Simulation summary

DFT (PBEsol) run on OsGa in Pm-3m (remark: without LO-TO splitting) finished: ω_max(Γ) = 208 cm⁻¹
HISS+SOC run on Cu7 Ge1 in Fm-3m finished: density of electronic states g(E) within roughly 0.2 eV on either side of the Fermi level = 0.220 states/eV per atom
DFT (PBEsol) run on Hf6Mo2WPd3 in Cmmm (remark: doubtful: it relaxed to a cell whose proportions differ from the given one's by over 8%) finished: heat of formation = -0.42 eV atom⁻¹
HSE06 hybrid DFT run on Mg2 Ra1 S2 Se1 in Immm finished: Γ-point frequency of the computational cell's topmost phonon branch = 316.7 cm⁻¹, alloy formation enthalpy from the Immm parent compounds RaMg2S3 and RaMg2Se3 = -3.756 meV atom⁻¹
HSE06 hybrid DFT run on Lu1 Se4 Ta1 in P2/c, -3% uniaxial strain along [010] finished: computed bandgap energy = 1.19 eV
HSE06 hybrid DFT run on MgCdSe2 in P-4m2, -1.2% biaxial strain in the (001) plane finished: computed lowest direct bandgap = 2.473 eV
HSE06 hybrid DFT run on Ge1 Mg1 V1 in P4/nmm, at 4 GPa finished: volume = 15.9 Å3/atom
PET-OMAD-S (machine-learned potential) run on Cu3 S2 Te2 Ti1 in Cmm2 finished: volume = 21.8 Å3/atom
HSE06 hybrid DFT run on AlB2-type WB2 in P6/mmm finished: volume = 8.7 Å3/atom; vs measured: volume = 8.03 Å³/atom (diffraction)
DD-RSH-CAM run on Hg1 K1 Rb1 Te1 in I-4m2 finished: computed bandgap energy = 2.81 eV
Stillinger-Weber (force field) run on Hg2 S3 Se3 Zn4 in P3m1 finished: bulk modulus = 73 GPa
DFT (PBEsol) run on Co1 Cr1 Fe4 in F-43m, on the lattice of CrFe4Pd (remark: doubtful; without LO-TO splitting) finished: ω_max(Γ) = 414 cm⁻¹